{"compound": "MgLa₂Al₇", "space_group": "P4̄m2", "method": "HSE06 hybrid DFT", "theoretical band gap [eV]": 0.00}
{"compound": "potassium nitrate", "space_group": "R32", "method": "HSE06 hybrid DFT", "theoretical band gap [eV]": 5.15}
{"compound": "SrTiN₂", "space_group": "R3̄m", "method": "rev-vdW-DF2", "theoretical band gap [eV]": 0.00, "experiment": "SrTiN2 (P4/nmm): band gap 1.63 eV (polycrystal, optical absorption edge)"}
{"compound": "HfAuNiZn", "space_group": "F4̄3m", "method": "HSE06 hybrid DFT", "theoretical band gap [eV]": 0.00}
{"compound": "Sc₃GeSe₂", "space_group": "Immm", "system": "under uniaxial strain of +1.5% in the [100] direction", "method": "HSE06 hybrid DFT", "theoretical band gap [eV]": 0.00}
{"compound": "CoPd₂In₂", "space_group": "P3m1", "method": "DFT (PBEsol)", "theoretical band gap [eV]": 0.00}
{"compound": "Sr₂SiGeO₆", "space_group": "P2₁", "method": "HSE06 hybrid DFT", "theoretical band gap [eV]": 5.74}
{"compound": "Mg₂SnSiN₄", "space_group": "I4̄2m", "system": "under uniaxial strain of -3% in the [100] direction", "method": "mTASK", "theoretical band gap [eV]": 2.60}
{"compound": "CaCd2ZnTe4", "space_group": "R3m", "method": "HSE06 hybrid DFT", "theoretical band gap [eV]": 1.69}
{"compound": "In₄NP₂Sb", "space_group": "P3m1", "method": "SCAN", "theoretical band gap [eV]": 0.00}
{"compound": "BeZn₃Se₄", "space_group": "P4̄3m", "method": "HSE06 hybrid DFT", "theoretical band gap [eV]": 3.00}
{"compound": "Pb2Ge2S3Se", "space_group": "R-3m", "system": "on the lattice of Pb2Sn2S3Se", "method": "HSE06 hybrid DFT", "theoretical band gap [eV]": 0.84}
{"compound": "V₃Mn₆Zn₂Cd", "space_group": "Cmmm", "method": "r2SCAN meta-GGA", "remark": "doubtful", "theoretical band gap [eV]": 0.00}
{"compound": "CuInS2", "space_group": "C2/m", "method": "DD-r2SCANH", "theoretical band gap [eV]": 2.34, "experiment": "CuInS2 (I-42d): band gap 1.55 eV (bulk)"}
{"compound": "SrPdTe", "space_group": "F-43m", "method": "HSE06 hybrid DFT", "theoretical band gap [eV]": 0.96}
{"compound": "WMoS3Te", "space_group": "P3m1", "method": "HSE03", "theoretical band gap [eV]": 0.34}
{"compound": "MgCdZn₂S₄", "space_group": "I4̄2m", "method": "r2SCAN+rVV10", "theoretical band gap [eV]": 2.56}
{"compound": "HgZn₃Se₂Te₂", "space_group": "P3m1", "method": "HSE06 hybrid DFT", "theoretical band gap [eV]": 0.54}
{"compound": "MnPt₅", "space_group": "Cmmm", "system": "-1% equibiaxial strain in (010)", "method": "r2SCAN meta-GGA", "theoretical band gap [eV]": 0.00}
{"compound": "RbKBr₂F₂", "space_group": "Cmcm", "method": "HISS", "theoretical band gap [eV]": 4.07}
{"compound": "BCl", "space_group": "P4₂/nmc", "system": "at p = 0.5 GPa", "method": "HSE06+D3", "theoretical band gap [eV]": 4.19}
{"compound": "Zr₂NiAg", "space_group": "Fm3̄m", "method": "OFR2", "theoretical band gap [eV]": 0.00}
{"compound": "OsC₄O₄", "space_group": "Ibam", "method": "HSE06 hybrid DFT", "theoretical band gap [eV]": 3.23}
{"compound": "InGa₆P₇", "space_group": "R3m", "system": "at p = 4 GPa", "method": "r2SCAN+D4", "theoretical band gap [eV]": 1.42}